{"compound": "Pb2CdS3", "space_group": "Immm", "method": "HISS", "computed band gap [eV]": 1.43}
{"compound": "gurimite (Ba3V2O8)", "system": "-1.5% [1-100] uniaxial strain", "method": "HLE17", "computed band gap [eV]": 3.76, "observed": "unstrained Ba3V2O8 (R-3m): band gap 3.57 eV (powder, UV-vis diffuse reflectance)"}
{"compound": "InGa2P2As", "space_group": "No. 119", "system": "under 3 GPa pressure", "method": "LDA", "computed band gap [eV]": 0.93}
{"compound": "CuAsN2", "space_group": "I-42d", "system": "on the lattice of CuPN2", "method": "GW (G₀W₀@HSE06)", "computed band gap [eV]": 2.32}